Calculated properties

Q: What does DFT (PBE) give for ZnMg3Se2S2 (space group No. 8)?
A: The volume is 24.2 Å^3/atom.

Q: What does DFT (PBEsol) give for rutile SnO2 (space group P42/mnm)?
A: The volume is 12.2 Å^3/atom.
In the lab, it shows a volume of 11.91 Å³/atom (diffraction).

Task: estimate the r2SCAN meta-GGA result for AlNbTa2CN3 (space group No. 25).
Answer: volume 10.4 Å^3/atom

Q: What does DFT (PBE) give for Cu2Pt (space group No. 12)?
A: The volume is 13.3 Å^3/atom.

Task: estimate the DFT (PBE) result for WMo3Nb2 (space group No. 156).
Answer: volume 16.5 Å^3/atom

Task: estimate the DFT (PBEsol) result for HgCdMgTe3 (space group No. 21).
Answer: volume 34.1 Å^3/atom

Task: estimate the PET-OMat-S (machine-learned potential) result for Zn3Cd2HgS6 (space group P1).
Answer: volume 23.1 Å^3/atom

Q: What does DFT (PBEsol) give for K2TeO3 (potassium tellurite) (space group No. 147)?
A: The volume is 19.8 Å^3/atom.
Experimentally, K2TeO3 (P-3) has a volume of 20.11 Å³/atom (diffraction).

Task: estimate the r2SCAN meta-GGA result for bcc molybdenum.
Answer: volume 15.6 Å^3/atom
Experiment gives it a volume of 15.57 Å³/atom (diffraction).

Q: What does DFT (PBEsol) give for Mo2WGe4Si2 (space group No. 12)?
A: The volume is 14.3 Å^3/atom.

Q: What does MACE-MPA-0 (machine-learned potential) give for NiPtGe2 (space group No. 11)?
A: The volume is 15.4 Å^3/atom.

Q: What does AM05 give for LiNaSe (space group No. 216)?
A: The volume is 22.5 Å^3/atom.

Q: What does PET-OMat-S (machine-learned potential) give for rock-salt hafnium mononitride (space group No. 225)?
A: The volume is 11.6 Å^3/atom.
Experiment gives it a volume of 11.53 Å³/atom (diffraction).

Task: estimate the rev-vdW-DF2 result for rhombohedral tungsten disulphide.
Answer: volume 18.1 Å^3/atom
Experiment gives WS2 (R3m) a volume of 17.74 Å³/atom (diffraction).

Task: estimate the DFT (PBE) result for SrAgCoAs2 (space group P4/nmm).
Answer: volume 19.5 Å^3/atom

Task: estimate the vdW-DF-cx result for MgO (space group Fm-3m).
Answer: volume 9.7 Å^3/atom
In experiments on MgO (Fm-3m), the volume is 9.35 Å³/atom (300 K, diffraction).

Q: What does PBE+D3(BJ) give for AlInSb2 (space group No. 122)?
A: The volume is 32.0 Å^3/atom.

Task: estimate the PET-MAD-S 1.6 (machine-learned potential) result for β-silver(I) selenide.
Answer: volume 20.1 Å^3/atom
Experiment gives it a volume of 19.86 Å³/atom (290 K, diffraction).

Task: estimate the DFT-LDA result for CrBr3 (space group R-3).
Answer: volume 24.0 Å^3/atom
As measured, it has a volume of 25.74 Å³/atom (diffraction).

Q: What does DFT (PBEsol) give for Ru2TiGeO8 (space group No. 71) (remark: doubtful)?
A: The volume is 10.4 Å^3/atom.

Q: What does DFT (PBE) give for Nowotny–Juza CdLiAs?
A: The volume is 21.1 Å^3/atom.

Task: estimate the DFT (PBEsol) result for SnPbCs2Br6 (space group No. 225).
Answer: volume 39.3 Å^3/atom

Q: What does PET-OMAD-S (machine-learned potential) give for tetragonal diplatinum silicide (remark: doubtful)?
A: The volume is 15.2 Å^3/atom.
Experiment gives Pt2Si (I4/mmm) a volume of 15.49 Å³/atom (diffraction).

Q: What does vdW-DF-cx give for Rb3CsCl4 (space group No. 229)?
A: The volume is 30.0 Å^3/atom.

Q: What does DFT (PBE) give for Ga4RbCs3S8 (space group No. 5)?
A: The volume is 32.5 Å^3/atom.

Q: What does DFT (PBE) give for Pd3Pt5Ge4Si4 (space group Cm)?
A: The volume is 16.0 Å^3/atom.

Q: What does GFN1-xTB (tight binding) give for Ga10P8SbAs (space group No. 6)?
A: The volume is 23.2 Å^3/atom.

Task: estimate the PBE+D3(BJ) result for MoSSe (space group No. 164).
Answer: volume 18.5 Å^3/atom

Q: What does DFT-LDA give for 2H β-gallium(II) selenide?
A: The volume is 23.6 Å^3/atom.
In experiments on it, the volume is 24.13 Å³/atom (diffraction).

Q: What does MACE-MPA-0 (machine-learned potential) give for SnSiO4 (space group C2221)?
A: The volume is 17.9 Å^3/atom.

Q: What does MACE-MPA-0 (machine-learned potential) give for Ti3GeO8 (space group No. 71)?
A: The volume is 10.4 Å^3/atom.

Task: estimate the MACE-MPA-0 (machine-learned potential) result for cubic germanium monotelluride (space group No. 225).
Answer: volume 27.1 Å^3/atom
Experimentally, GeTe (Fm-3m) has a volume of 27.16 Å³/atom (diffraction).